Calculated properties

| crystal | symmetry | case | method | remark | result | measured |
|---|---|---|---|---|---|---|
| Y2CrNiSi4 | Pmmn | - | r2SCAN | - | bulk modulus B 114 GPa | - |
| Co2Pd3Ge3 | P63/mcm | - | r2SCAN | - | formation energy per atom -0.24 eV per atom | - |
| NbMoMn4InSn | P4/mmm | (112) surface | r2SCAN | - | surface energy 1.38 J/m^2 | - |
| Ba2Sr3Ga3Pa3TiO18 | P3 | - | r2SCAN | - | magnetic moment per atom 0.00 μB/atom | - |
| Ba4As2Te | Pnma | - | HSE06 | - | calculated band gap 1.69 eV | - |
| Ge2TeS6 | Cmmm | - | r²SCAN+rVV10 | - | calculated band gap 0.00 eV | - |
| Mn5Rh4Pt | R-3m | - | r2SCAN | - | formation energy per atom -0.50 eV per atom | - |
| CoAs | I4/mmm | - | r²SCAN+rVV10 | - | V/N 17.5 A^3/atom | CoAs (Cmcm): volume = 13.43 Å³/atom (diffraction) |
| Ge2WO7 | C2 | - | r²SCAN+rVV10 | - | density ρ 5.65 g/cm³; ΔE vs. competing phases 121 meV atom⁻¹; cohesive energy 5.60 eV per atom | - |
| LiAlH4 | Pban | - | r2SCAN | the crystal is unstable | H2 release energy -0.07 eV per molecule | - |
| ZnGa(CN2)N | P-421m | - | r²SCAN+rVV10 | - | density ρ 4.31 g/cm³; ΔE vs. competing phases 46 meV atom⁻¹; cohesive energy 4.77 eV per atom | - |
| BaTaAg | Cmmm | - | r2SCAN | - | formation energy per atom -0.09 eV per atom | - |